DFT results

Within an optimally tuned hybrid with spin-orbit coupling, Tl₄SrV₂O₈ in I4₁/a is found to have a theoretical bandgap of 3.87 eV.
Within Boltzmann equation in PET-MAD, on a structure that the potential relaxed and DFT didn't, NaHg₂O₂Br in P6₂22 (temperature: 300) is found to have a relative coherence contribution to the lattice thermal conductivity at 300 K (BTE, machine-learned potential) of 28 %, a τ_4ph⁻¹/τ_tot⁻¹ for heat-carrying phonons at T = 300 K (machine-learned potential, Boltzmann equation) of 25 % and a MFP below which phonons contribute 50% of κ_lat at 300 K (ML potential, BTE) of 5.1 nm.
BaSrNH in R3m was studied in r²SCAN+rVV10, where its pressure coefficient of the mean refractive index equals 23.76 10⁻³ per GPa, its maximum stress-optic constant C equals 41.78 per TPa, its maximum acousto-optic figure of merit M2 for longitudinal waves equals 40.16 10⁻¹⁵ s³/kg and its maximum Brillouin figure of merit n⁷p²/(ρv) equals 2253 10⁻⁹ m² s/kg.
In the lab, MgSiN2 (Pna21) shows a smallest direct gap of 6.35 eV (film, optical transmittance). Within G₀W₀@r²SCAN, orthorhombic magnesium silicon nitride in Pna2₁ is found to have a smallest vertical quasi-particle gap at the G₀W₀ level with an r²SCAN reference of 6.73 eV and an Eg,dir − Eg (G0W0 on r2SCAN) of 0.45 eV.
Within r²SCAN+rVV10, Na₂ReP₂ in Ibam is found to have a ΔEf of -0.43 eV atom⁻¹.
Within DFT (r2SCAN), Ce2RuN4 in I4/mmm is found to have a net magnetic moment μ of 0.00 μB/atom.
In the lab, BiNbO4 (phase not stated) shows a density of 7.297 g/cm³ (from XRD lattice parameters). BiNbO₄ (bismuth orthoniobate) in P2/c was studied in DFT (r2SCAN), where its volumetric mass density equals 7.66 g cm⁻³ and its energy of cohesion equals 5.63 eV atom⁻¹.
Within r²SCAN+rVV10, KLiMnTe2 in I-4m2 is found to have a ΔEf of -1.03 eV atom⁻¹.
Cu₂Hg₂AsI₃ in P4̄m2 was studied in a calculation of effective masses (r²SCAN on HSE06's structure, without spin-orbit coupling), where its smallest principal effective mass of holes equals 1.14 m₀, its largest principal effective mass of holes equals 1.20 m₀, its energy separation to the next band at the valence band maximum equals 0.07 eV, its smallest splitting between the lowest and next conduction bands near the conduction band minimum equals 2.15 eV, its minimum splitting between the top two valence bands near the VBM equals 0.00 eV and its average effective mass of the heavier carrier (r2SCAN) equals 1.18 m₀.
Measurements on Mg2P2O7 (α, P21/c) find a static permittivity of 6.1 (ceramic, microwave frequency). beta-dimagnesium diphosphate in C2/m was studied in DFT (r2SCAN), where its static dielectric constant κ equals 8.3.
In experiments on K2ThMo3O12 (C2/c), the density is 4.75 g/cm³ (monoclinically distorted scheelite, experimental). K₂ThMo₃O₁₂ in C2/c was studied in DFT (r2SCAN), where its volumetric mass density equals 4.72 g cm⁻³, its E_compound − E_competing phases equals -5 meV per atom and its energy of cohesion equals 5.82 eV atom⁻¹.
NaRh₂P₂ in Amm2 was studied in r²SCAN, from the optical spectrum, where its ωp,intra equals 3.56 eV.